Calculated properties

According to RPBE, LiMgVO4 in Cmcm has a formation energy of -2.40 eV per atom.

According to G0W0@r2SCAN, plus r2SCAN's shift by spin-orbit coupling, Li2In2SiS6 in Cc, No. 9 (with r2SCAN cell and atomic positions) has a theoretical band gap of 3.89 eV. When it is measured, the band gap is 3.61 eV (powder).

According to r²SCAN, Sr2InNbO6 in P21/c, No. 14 (r2SCAN+rVV10 optimized structure) has an electronic permittivity of 4.32.

According to vdW-DF-cx, spinel HgCr2S4 has a magnetic moment of 0.86 μB per atom. In the lab, it shows a saturation moment per atom of 0.8571 μB (2 K, SQUID magnetometry).

According to revPBE+D3, chalcopyrite AgFeSe2 in I-42d, No. 122 has a lattice constant a of 5.860 Å and a lattice constant c of 10.507 Å.

At the r2SCANh level, c-ZrO2 shows a lattice constant a of 5.077 Å. In the lab, it shows a = 5.08 Å (fluorite).

At the revPBE level, Nb2SnC MAX phase shows a volume of 16.2 Å³ per atom.

According to r2SCAN+U+rVV10 with independent particles and r2SCAN+U+rVV10's gap, orthorhombic CuGeO3 in Pmma (on the r2SCAN+U+rVV10 structure) has an electronic permittivity of 3.92. Measurements on it find an electronic permittivity of 3.5 (along x).

According to AM05, Bi2MnTe4 in R-3m, No. 166 has a bulk modulus of 20 GPa.

At the HSE06, corrected for spin-orbit coupling level, CaTa4O11 in P6322, No. 182 shows a theoretical least direct gap of 5.11 eV. Experiment gives it a band gap of 4.5 eV (optical transmission).

According to rev-vdW-DF2, Ta2AlC MAX phase in P63/mmc has a lattice constant a of 3.084 Å and a lattice constant c of 13.894 Å. When it is measured, a = 3.07, c = 13.8 Å (MAX phase).

According to CAM-B3LYP, B6P in R-3m, No. 166 (with r2SCAN cell and atomic positions) has a theoretical least direct gap of 6.56 eV.

According to revPBE+D3, 2H-SnS2 has an isotropic shear modulus of 28.3 GPa, an isotropic Young's modulus of 69.8 GPa, an isotropic Poisson's ratio of 0.233, an elastic constant C11 of 133 GPa, an elastic constant C12 of 34.4 GPa and an elastic constant C13 of 19.5 GPa.

According to HSEsol, K2PdSe10 in Pbam, No. 55 has a formation energy of -0.46 eV per atom.

According to optB86b-vdW, α-TiAu has a lattice constant a of 3.325 Å and a lattice constant c of 6.054 Å. Experimentally, it has a = 3.335, c = 6.028 Å.

According to DD-r2SCANH with spin-orbit coupling, omeiite (OsAs2) in Pnnm, No. 58 (with r2SCAN cell and atomic positions) has a theoretical band gap of 1.02 eV. Experimentally, it has an optical gap of 0.9 eV (298 K, approximate, diffuse reflectance).